Simulation summary

We ran r2SCAN on Ta3B2S3 (space group P3m1) and found that its volume is 14.8 Å³ per atom.

We ran r²SCAN+rVV10 on Ti3Ru2OsP3 (space group Cm) and found that its volume is 13.6 Å³ per atom.

When YSe<sub>2</sub>S (space group Cmcm) is calculated with r²SCAN+rVV10, the spin polarisation of the current, negative for the minority spin is 0.00 %, the root-mean-square Fermi velocity is 16.98 10⁵ m/s, the lowest plasma frequency of any direction is 0.31 eV, the resistivity times mean free path is 16.5 10⁻¹⁶ Ω m², the resistivity times mean free path, along the best axis is 11.0 10⁻¹⁶ Ω m² and the plasma frequency along a is 8.69 eV.

We ran HSE06+D3 on CdGa<sub>2</sub>SnP<sub>4</sub> (space group Pc) and found that its computed band gap is 1.69 eV.

In the lab, HfSiO4 (I41/amd) shows a thermal conductivity of 11 W/(m K) (polycrystal, 295 K). When hafnon (HfSiO<sub>4</sub>) (temperature: 300) is calculated with Boltzmann equation in r²SCAN, the mean lattice thermal conductivity in r2SCAN at 300 K is 20.3 W/(m K), the lattice thermal conductivity in its worst direction at 300 K by the Boltzmann equation in r2SCAN is 19.33 W/(m K), the ratio of the best direction's lattice thermal conductivity to the worst's at 300 K by the Boltzmann equation in r2SCAN is 1.15, the mean width of the phonons, as a share of their frequency, at 300 K by the Boltzmann equation in r2SCAN is 1.00 % and the share of the lattice thermal conductivity that is tunnelling between modes at 300 K by the Boltzmann equation in r2SCAN is 1.60 %.

In experiments on Cu2ZnSiTe4 (I-42m), the band gap is 1.47 eV (tetragonal) and the density is 5.77 g/cm³ (stannite, 300 K, X-ray). When stannite-type Cu<sub>2</sub>ZnSiTe<sub>4</sub> is calculated with HSE06, the computed least direct gap is 1.17 eV, the density is 5.64 g/cm³ and the energy above competing phases is -7 meV/atom.

When CaNd3Te4 (space group Pm-3m) is calculated with r2SCAN, the formation energy is -1.72 eV per atom.

We ran HSE06 on Zn<sub>2</sub>BeO<sub>3</sub> (space group Imm2) and found that its computed least direct gap is 3.59 eV.

When Al<sub>2</sub>Th<sub>2</sub>O<sub>5</sub>S<sub>2</sub> (space group I4/mmm) is calculated with r2SCAN, the shear modulus is 64 GPa and the Young's modulus is 164 GPa.

We ran r2SCAN on the cubic Mg<sub>3</sub>Sb<sub>2</sub>(110) surface and found that its surface energy is 0.54 J/m².

When LiGa<sub>6</sub>Si (space group Imma) is calculated with r²SCAN+rVV10, the formation energy is -0.09 eV per atom.

When W<sub>2</sub>Tc<sub>5</sub>Ge<sub>2</sub> (space group Cmcm) is calculated with r2SCAN, the density is 12.69 g/cm³, the energy above competing phases is 56 meV/atom, the cohesive energy is 6.14 eV/atom and the states at Fermi level is 0.42 per eV per atom.

When the CsAuZn(01-12) surface (space group R-3m) is calculated with r2SCAN, the work function is 2.30 eV.

We ran HSE06 on HfNH (space group R-3m) and found that its computed band gap is 2.21 eV.

In experiments on Ca3Ti2O7 (Cmc21), the formation enthalpy is -3950.5 kJ/mol (298 K). We ran HSEsol on Ca<sub>3</sub>Ti<sub>2</sub>O<sub>7</sub> (space group Cmc2<sub>1</sub>) and found that its formation energy is -3.33 eV per atom.

We ran r²SCAN+U on V2Si4O11 (space group P1) and found that its shear modulus is 48 GPa and its Young's modulus is 117 GPa.

We ran r2SCAN on the ZnAl<sub>2</sub>Te<sub>4</sub>(103) surface (space group I-42m) and found that its ionization potential is 5.84 eV.

When BeAlTiO3(BO3) (space group R3) (temperature: 300) is calculated with r²SCAN+U, the lattice thermal conductivity in its best direction at 300 K by the Boltzmann equation in r2SCAN+U is 16.57 W/(m K), the mean lattice thermal conductivity with one isotope of each element at 300 K by the Boltzmann equation in r2SCAN+U is 15.81 W/(m K), the share of the heat-carrying phonons' scattering that is by four-phonon collisions at 300 K by the Boltzmann equation in r2SCAN+U is 2.9 %, the free path beyond which half of the heat is carried at 300 K by the Boltzmann equation in r2SCAN+U is 42.9 nm, the lattice thermal conductivity along a at 300 K by the Boltzmann equation in r2SCAN+U is 16.57 W/(m K) and the lattice thermal conductivity along b at 300 K by the Boltzmann equation in r2SCAN+U is 16.57 W/(m K).

When Ca<sub>5</sub>MgZn<sub>8</sub>O<sub>2</sub>N<sub>8</sub> (space group P6<sub>3</sub>mc) (gap: HSE06, wavelength: 193, period: 100, width: 30, height: 170) is calculated with Meep, on r²SCAN with the gap of HSE06, the wire-grid extinction ratio at 193 nm is 52.6 dB and the wire-grid transmittance at 193 nm is 23 %.

Experiment gives PbBi2Te2S2 (aleksite, trigonal) a density of 7.8 g/cm³ (calculated from X-ray cell). We ran HSE06+D3 on PbBi2Te2S2 (space group R-3m) and found that its computed least direct gap is 0.55 eV, its density is 7.89 g/cm³ and its energy above competing phases is 0 meV/atom.

When Li3Cu12Si4 (space group I-43d) is calculated with r²SCAN, from the Fermi surface, the mean plasma frequency is 3.78 eV.

We ran r2SCAN on the C-type Dy<sub>2</sub>O<sub>3</sub>(111) surface (remark: 4f levels left out) and found that its ionization potential is 5.68 eV.

When the CdZnGeSe<sub>4</sub>(101) surface (space group I-4) is calculated with r2SCAN, the surface energy is 0.30 J/m².

We ran r²SCAN+U with the gap of HSE06, with independent particles on LiCu<sub>3</sub>Ti<sub>2</sub>O<sub>6</sub> (space group C2/m) and found that its film's extinction coefficient k at 193 nm is 1.33 and its film's refractive index n at 193 nm is 2.00.